{"formula": "ordered In0.6Al0.2Ga0.2P0.4As0.6", "sg": "#6", "case": "-0.8% uniaxial deformation along [001]", "xc": "HSE06 hybrid DFT", "calculated smallest direct gap [eV]": 1.073, "energy relative to the unstrained cell [meV/atom]": 0.580, "uniaxial stress, positive in tension [GPa]": -0.167}
{"formula": "ZnInSbSe", "sg": "#160", "xc": "SevenNet-l3i5 (machine-learned potential)", "bulk modulus [GPa]": 41}
{"formula": "Rb2LiCdF6", "sg": "Fm-3m", "xc": "optB88-vdW", "volume [Å³ per atom]": 15}
{"formula": "ZrB12", "sg": "Fm-3m", "xc": "DFT-LDA", "volume [Å³ per atom]": 7, "measured": "volume 7.82 Å³/atom (293 K, diffraction)"}